Within HSE06, trirutile-type Li<sub>2</sub>TiF<sub>6</sub> (biaxially strained by +1.6% in the (100) plane) is found to have a calculated direct gap E<sub>g</sub>,dir of 6.689 eV.

rhombohedral Se [R-3, #148] (at a pressure of 3 GPa) was studied in rev-vdW-DF2 (remark: doubtful), where its hole conductivity effective mass (directional harmonic mean) equals 0.217 m_e. In the lab, Se (trigonal, P3121) at ambient pressure shows a hole mass of 1.4 m_e (density-of-states).

Within TASK, C<sub>4</sub>H<sub>12</sub>Br<sub>6</sub>O<sub>4</sub>Ta<sub>2</sub> [P-1, #2] (at a pressure of 0.5 GPa) (remark: doubtful) is found to have a hole conductivity effective mass (directional harmonic mean) of 5.014 m_e.

Within HSE06+D3, C<sub>6</sub>H<sub>12</sub>S<sub>2</sub> [P-1, #2] is found to have a calculated direct gap E<sub>g</sub>,dir of 3.438 eV.

Within HSE06, BaSrPb [P4/nmm] (on the lattice of BaCaPb) is found to have a calculated direct gap E<sub>g</sub>,dir of 0.259 eV, an isotropic shear modulus μ (Hill approximation) of 15.29 GPa, a modulus of elasticity (Hill average) of 39.44 GPa, a stiffness matrix element C11 of 54.15 GPa, a stiffness matrix element C12 of 11.77 GPa and a stiffness matrix element C13 of 23.70 GPa.

ordered La<sub>2</sub>Si<sub>0.5</sub>Ge<sub>0.5</sub>Br<sub>2</sub> [P2/m, #10] (+1.2% shear, axes [100] and [010]) was studied in EV93, where its calculated E<sub>gap</sub> equals 0.54 eV.

Within PBEsol, Hg<sub>7</sub>Se<sub>5</sub>Te<sub>2</sub> [R3m, #160] is found to have a cell volume per atom of 30.6 A^3/atom.

BaPtZnGa<sub>2</sub> [I-4m2, #119] was studied in r²SCAN, where its formation energy equals -0.59 eV/atom.

XeF<sub>2</sub> [I4/mmm, #139] (-1.5% axial strain in the [001] direction) was studied in r²SCAN+rVV10, where its calculated direct gap E<sub>g</sub>,dir equals 3.553 eV.

Within HSE06, SrCoCuZn [R3m] is found to have a density of states within about 0.2 eV of the Fermi energy of 0.458 states/eV per atom, a spin polarization P close to the Fermi level of -20.72 % and a largest atomic spin magnetic moment of 1.977 μB.

TiCo<sub>2</sub>Ge [P4<sub>2</sub>/mmc, #131] was studied in PET-OMat-S (machine-learned potential), where its formation energy equals -0.33 eV/atom. Measurements on TiCo2Ge (Fm-3m) find a formation enthalpy of -237.2 kJ/mol, or -0.6146 eV/atom (powder, 298 K, high-temperature direct synthesis calorimetry).

CaCdPH [P6<sub>3</sub>mc, #186] was studied in RS-DDH, where its calculated direct gap E<sub>g</sub>,dir equals 2.213 eV.

MoO<sub>3</sub> [Cmcm, #63] (biaxially strained by -1.6% in the (100) plane) was studied in HSE06, where its calculated E<sub>gap</sub> equals 1.13 eV. Experimentally, unstrained MoO3 (orthorhombic, Pnma) has a band gap of 3.03 eV (powder, UV-vis diffuse reflectance).

Within r²SCAN, MoPd<sub>3</sub>Ni [C2/c, #15] is found to have a density of states within about 0.2 eV of the Fermi energy of 0.851 states/eV per atom.

MgScTa [I4mm] was studied in r²SCAN, where its density of states within about 0.2 eV of the Fermi energy equals 0.535 states/eV per atom, its Fermi velocity averaged over the Fermi surface equals 2.762 10⁵ m/s, its isotropic shear modulus μ (Hill approximation) equals 37.57 GPa, its modulus of elasticity (Hill average) equals 97.07 GPa, its stiffness matrix element C11 equals 182.9 GPa and its stiffness matrix element C12 equals 16.10 GPa.

Cu2ZnSiSe4 [Pmn21] was studied in rVV10, where its formation energy equals -0.36 eV/atom.

Within HSE06, Ca5Mn5O13 [P4/m] (remark: not the ground state; doubtful) is found to have a calculated E<sub>gap</sub> of 0.43 eV.

Within r²SCAN, LuTlSe<sub>2</sub> [R-3m, #166] is found to have a stiffness matrix element C33 of 76.96 GPa, a stiffness matrix element C44 of 27.54 GPa, a Poisson's ratio from the Hill-averaged bulk and shear moduli of 0.251, a longitudinal acoustic velocity (polycrystalline average) of 3.166 km s⁻¹, an aggregate shear-wave velocity V<sub>S</sub> of 1.827 km s⁻¹ and a θ<sub>D</sub> from elastic constants of 198.7 K.

TaV<sub>7</sub> [I4/mmm, #139] (at a pressure of 12 GPa) was studied in PBEsol, where its density of states within about 0.2 eV of the Fermi energy equals 1.585 states/eV per atom.

Pt<sub>3</sub>CuAl<sub>2</sub> [P3m1, #156] was studied in r²SCAN, where its crystallographic density D<sub>x</sub> equals 13.43 g/cm³, its mean nearest-neighbour (NN) spacing equals 2.535 Å, its a-axis length equals 2.857 Å, its c lattice constant equals 12.30 Å and its Pt-site bond length averaged over the 12 nearest neighbours equals 2.779 Å.

CdS [Cmcm, #63] was studied in rVV10, where its formation energy equals -0.52 eV/atom. In experiments on CdS (wurtzite, P63mc), the formation enthalpy is -144.3 kJ/mol (298 K).

Within PBEsol, MgPd<sub>5</sub>Sn [P4/mmm, #123] is found to have a B<sub>0</sub> of 143 GPa.

Pb<sub>2</sub>LaTaO<sub>6</sub> [R-3, #148] was studied in PBEsol (remark: without LO-TO splitting), where its highest Γ-point phonon frequency equals 753 cm^-1.

InBi2 [P6/mmm] was studied in r²SCAN+D3(BJ), where its density of states within about 0.2 eV of the Fermi energy equals 0.490 states/eV per atom.

Within HSE06, ZnBr3 [C2] (on the lattice of CdBr3) is found to have a calculated direct gap E<sub>g</sub>,dir of 3.647 eV and a hole conductivity effective mass (directional harmonic mean) of 2.291 m_e.

Within optB88-vdW, Mg3N2 [P-3m1] (+3% biaxial strain in the (11-20) plane) is found to have an average electron effective mass of 0.15 m_e.

CoAu<sub>3</sub>Ni<sub>3</sub> [Imm2, #44] was studied in r²SCAN, where its density of states within about 0.2 eV of the Fermi energy equals 0.991 states/eV per atom, its spin polarization P close to the Fermi level equals -65.90 % and its largest atomic spin magnetic moment equals 2.044 μB.

Within LDA, Co7Au [Fm-3m] is found to have a cell volume per atom of 11.1 A^3/atom.

Ta<sub>2</sub>AlC MAX phase (at a pressure of 10 GPa) was studied in r²SCAN, where its ΔV/V equals -4.290 %.

Within PET-MAD-S 1.6 (machine-learned potential), Sn<sub>2</sub>Ge<sub>11</sub>Si [R3m, #160] is found to have a stiffness matrix element C44 of 27.51 GPa, a Poisson's ratio from the Hill-averaged bulk and shear moduli of 0.272, a Vickers hardness (empirical model) of 4.626 GPa, a longitudinal acoustic velocity (polycrystalline average) of 4.346 km s⁻¹, an aggregate shear-wave velocity V<sub>S</sub> of 2.433 km s⁻¹ and a θ<sub>D</sub> from elastic constants of 278.0 K.

Within HSE06, TiTa<sub>3</sub>Nb<sub>2</sub>Ru<sub>6</sub> [P4mm, #99] is found to have a calculated E<sub>gap</sub> of 0.00 eV.

ordered HgS<sub>0.25</sub>Te<sub>0.75</sub> [P-43m, #215] was studied in Stillinger-Weber (force field), where its longitudinal acoustic velocity (polycrystalline average) equals 2.915 km s⁻¹, its aggregate shear-wave velocity V<sub>S</sub> equals 1.405 km s⁻¹ and its θ<sub>D</sub> from elastic constants equals 149.1 K.